{"compound": "Cu4O3", "space_group": "I41/amd", "method": "r²SCAN", "remark": "in a magnetic state that probably isn't this functional's lowest, since another run in it finds one of lower formation energy", "volume [A^3/atom]": 11.9, "experimental value": "volume = 12.09 Å³/atom (diffraction)"}
{"compound": "α-SnO", "space_group": "P4/nmm", "method": "r2SCANh", "volume [A^3/atom]": 17.8, "experimental value": "volume = 18.13 Å³/atom (296 K, diffraction)"}
{"compound": "Tb4GaSbS9", "space_group": "Aea2", "method": "vdW-DF3-opt2", "volume [A^3/atom]": 21.6, "experimental value": "volume = 21.94 Å³/atom (293 K, diffraction)"}
{"compound": "Eu3S4", "space_group": "I-43d", "method": "BLYP", "volume [A^3/atom]": 24.2, "experimental value": "volume = 20.52 Å³/atom (diffraction)"}
{"compound": "Cu2BaGeS4", "space_group": "P3121", "method": "AM05", "volume [A^3/atom]": 21.2, "experimental value": "Cu2BaGeS4 (P31): volume = 21.65 Å³/atom (diffraction)"}
{"compound": "Ba2RbP5O15", "space_group": "Pc", "method": "AM05", "volume [A^3/atom]": 15.5, "experimental value": "volume = 14.94 Å³/atom (173 K, diffraction)"}
{"compound": "monoclinic zinc tungstate", "method": "r²SCAN", "volume [A^3/atom]": 11.0, "experimental value": "volume = 11.03 Å³/atom (diffraction)"}
{"compound": "Hg3Bi2S2Cl8", "space_group": "C2/m", "method": "revPBE", "volume [A^3/atom]": 31.1, "experimental value": "volume = 26.40 Å³/atom (293 K, diffraction)"}
{"compound": "Sc5Si3", "space_group": "P63/mcm", "method": "r2SCANh", "volume [A^3/atom]": 19.6}
{"compound": "Ta2K3AsSe11", "space_group": "Cc", "method": "r²SCAN", "volume [A^3/atom]": 28.9, "experimental value": "volume = 27.78 Å³/atom (diffraction)"}
{"compound": "orthorhombic iodine", "space_group": "Cmce", "method": "GGA-PBE", "remark": "it relaxed far from the starting structure", "volume [A^3/atom]": 51.8, "experimental value": "volume = 42.63 Å³/atom (diffraction)"}
{"compound": "cubic boron arsenide", "method": "GGA-PBEsol", "volume [A^3/atom]": 13.6, "experimental value": "volume = 13.63 Å³/atom (diffraction)"}
{"compound": "rhombohedral titanium trifluoride", "method": "HSEsol", "volume [A^3/atom]": 14.9, "experimental value": "volume = 14.53 Å³/atom (diffraction)"}
{"compound": "L10 iron platinum", "space_group": "P4/mmm", "method": "PBE0", "volume [A^3/atom]": 14.3, "experimental value": "volume = 13.80 Å³/atom (diffraction)"}
{"compound": "C14 Mn2Hf", "method": "revTPSS", "volume [A^3/atom]": 13.7, "experimental value": "volume = 14.79 Å³/atom (diffraction)"}
{"compound": "Cu2ZnSnS4", "space_group": "I-4", "method": "rev-vdW-DF2", "volume [A^3/atom]": 20.1, "experimental value": "volume = 20.02 Å³/atom (293 K, diffraction)"}